With DFT (PBE), we obtain for the Zn3MgO4(11-20) surface (P3m1) (film 6.6 angstroms in thickness) an ionization potential (IP) of 5.87 eV.

With DFT (PBEsol), we obtain for the AlGaN2(11-20) surface (P3m1) (film 9.4 angstroms in thickness) a calculated direct band gap of 2.323 eV.

With WC, we obtain for Tl2KCsO2 (P-1) (remark: doubtful: it includes the strain energy of another functional's geometry) a formation energy per atom of -1.08 eV atom⁻¹.

With rVV10, we obtain for Zr4CN3 (Pm-3m) (remark: doubtful) a near-Fermi-level density of states (DOS, window half-width ≈ 0.4 eV) of 0.301 states/eV per atom.

Calculations on a neutral vacancy on the Sb sublattice in Al2AsSb (R3m) (28-atom supercell, referenced to the pure elements) with DFT-LDA (remark: doubtful: it includes the strain energy of another functional's geometry) yield a formation enthalpy of 3.40 eV.

With DFT-LDA, we obtain for a neutral Sc-on-Y antisite in Y2Sc2InN5 (C2/m) (30-atom cell, from the pure elements) (remark: doubtful: it includes the strain energy of another functional's geometry) a formation enthalpy of 0.02 eV.

In experiments on NbCuO3 (C2/m), the volume is 13.54 Å³/atom (diffraction). Calculations on NbCuO3 (R-3c) with DFT (PBEsol) yield a V/N of 10.9 A^3/atom.

With r2SCAN+D3(BJ), we obtain for a substitutional S impurity at the Te site (site 3 of 3) in BiSb3Se3Te3 (Cm) (1/9 substitution) a substitution energy E_sub of -0.14 eV.

Calculations on Sn2Pb3GeP6 (P31m) with PBE+D3(BJ) yield a V/N of 29.0 A^3/atom.

With DFT-LDA, we obtain for a substitutional Cr impurity at the Ta site in MoTaS4 (P-3m1) (1/6 substitution) a near-Fermi-level density of states (DOS, window half-width ≈ 0.4 eV) of 0.317 states/eV per atom, a net spin magnetization integrated over the cell of 0.057 Bohr magnetons and a largest atomic spin magnetic moment of 0.046 Bohr magnetons.

With MACE-MPA-0+D3(BJ) (machine-learned potential), we obtain for a substitutional Sb impurity at the Te site (site 3 of 4) in MoSTe (P3m1) (1/12 substitution) a substitution energy E_sub of 0.53 eV.

With DFT (PBE), we obtain for neutral O at an interstitial site in Zn3Al5Au4 (P-42m) (24-site supercell) a near-Fermi-level density of states (DOS, window half-width ≈ 0.4 eV) of 0.324 states/eV per atom.

Measurements on Cs3Sb2Br9 (P-3m1) find a volume of 37.80 Å³/atom (diffraction). Calculations on layered perovskite cesium antimony bromide with DFT (PBE) yield a V/N of 40.8 A^3/atom.

Calculations on the SnMn3(0001) surface (P63/mmc) (film 8.6 angstroms in thickness) with DFT (PBE) yield a near-Fermi-level density of states (DOS, window half-width ≈ 0.2 eV) of 1.071 states/eV per atom, a degree of spin polarisation around EF of -10.70 % and a largest atomic spin magnetic moment of 2.955 Bohr magnetons.

With SevenNet-l3i5 (machine-learned potential), we obtain for a neutral vacancy on the Si sublattice (site 1 of 3) in Ti3ZrSi8 (C222) (24-atom supercell, referenced to the pure elements) a formation enthalpy of 1.62 eV.

With HSE06 hybrid DFT, we obtain for the VWNb2O8(010) surface (Cmm2) (film 10.2 angstroms in thickness) (remark: not the ground state) a net magnetic moment μ of 0.14 μB per atom.

Measurements on bulk PbS0.5Se0.5 (alloy, Fm-3m) find a band gap of 0.33 eV (300 K). With HSE06 hybrid DFT, we obtain for the Pb2SSe(11-20) surface (R-3m) (film 4.3 angstroms in thickness) a calculated direct band gap of 2.470 eV.

Calculations on the ZnMn(110) surface (Pm-3m) (film 6.2 angstroms in thickness) with DFT (PBEsol) yield a net magnetic moment μ of 1.65 μB per atom.

With r2SCAN meta-GGA, we obtain for WIn2Al4O12 (P1) (remark: doubtful) an electron effective mass m* of 3.13 mₑ.

Calculations on Cr substituting for Mo in MoVS2Se2 (P3m1) (1 in 4) with PBE+D3(BJ) yield an a-axis length of 3.204 Å, a c of 12.08 Å, an average distance from the dopant site to its 6 nearest neighbors of 2.385 Å and a ΔV_atom/V_atom of -1.163 %.

Calculations on InAlAsBi (R3m) with DFT (PBE) yield a calculated energy separation between the highest filled and lowest empty states of 0.000 eV.

Calculations on AgCo3 (I4/mmm) with MACE-MPA-0 (machine-learned potential) yield a lowest zone-center optical phonon frequency (negative if imaginary) of 102.3 cm⁻¹.

With DFT (PBEsol), we obtain for Si2GeN4 (P21/m) a volumetric mass density of 3.958 g cm⁻³, a nearest-neighbor distance averaged over all atoms of 1.748 Å, an a-axis length of 7.742 Å, a length of lattice vector b of 2.965 Å, a c of 7.774 Å and a conventional unit cell angle β of 119.6 deg.

Calculations on a neutral native Cd interstitial in Zn2CdMgO4 (P3m1) (32-atom supercell, referenced to the pure elements) with DFT (PBE) (remark: doubtful: it includes the strain energy of another functional's geometry) yield a formation enthalpy of 3.60 eV.

Calculations on a sheet of HfPtS2Se2 (Pm) (1 layer) with r2SCAN+D3(BJ) (remark: doubtful) yield an ionization potential (IP) of 5.68 eV.

Calculations on the (0001) surface of β-Ge3N4 (P63/m) (6.2 Å film) with HSE06@PBE yield an electron affinity χ of 4.92 eV.

With vdW-DF, we obtain for a neutral Li-on-Mn antisite in Mn3MgLi2O8 (R-3m) (28-site supercell) a net spin magnetization integrated over the cell of 12 Bohr magnetons and a largest atomic spin magnetic moment of 2.761 Bohr magnetons.

Calculations on the In2Ni3Sb2(001) surface (C2/m) (film 15.4 angstroms in thickness) with DFT (PBE) yield an E_surf of 0.83 J m-2.

With optB88-vdW, we obtain for a sheet of TiSn2S6 (C2/m) (1 layer) a calculated band gap Eg of 0.59 eV.

Calculations on Sn2GeSi3N8 (Pm) with PET-OMAD-S (machine-learned potential) yield a longitudinal acoustic velocity (polycrystalline average) of 6.833 km/s, a polycrystalline shear wave velocity of 3.714 km/s and a Debye temperature from elastic constants of 530.3 K.

Calculations on the GaIn2AsSb2(100) surface (Imm2) (film 8.9 angstroms in thickness) with r2SCAN meta-GGA yield an ionization potential (IP) of 4.83 eV.

Calculations on a substitutional Ga impurity at the Ge site in zinc metagermanate ilmenite (1/8 substitution) with DFT (PBE) yield a substitution energy E_sub of 1.48 eV.